DFT results

formula, space group, theory, remark, result, lab value
AuPS₂, #6, optB86b-vdW, -, softest optical mode frequency at q = 0 (negative if unstable) 96.35 cm-1, -
TiHfGe, #129, DFT-PBEsol, "doubtful: the average over energy may be far from the value at the Fermi level itself, and can even change the other way", electronic DOS in a window of about ±0.2 eV centered on the Fermi energy 0.771 states/eV per atom, -
CdSiF₆, #148, HLE16, doubtful, direction-averaged hole mass mh (harmonic mean) 4.729 mₑ, -
PbF₄, #141, DFT-PBEsol, -, V/N 13.5 Å3/atom, PbF4 (I4/mmm): volume = 14.48 Å³/atom (diffraction)
Rb2Cu2OSe, Amm2, r²SCAN+D3(BJ), -, computed energy band gap 1.35 eV, -
L10 NiPd, P4/mmm, PET-OMat-S (machine-learned potential), without LO-TO splitting, highest Γ-point phonon frequency 238 cm-1, -
cubic TiAl₃, -, RPA@PBEsol, doubtful: it includes the strain energy of another functional's geometry, E_f -0.36 eV/atom, "TiAl3 (γ, I4/mmm): formation enthalpy = -142.3 kJ/mol, or -0.3687 eV/atom"
Cd₂HgZnSe₂S₂, #25, DFT-r2SCAN, doubtful, direction-averaged hole mass mh (harmonic mean) 0.245 mₑ, -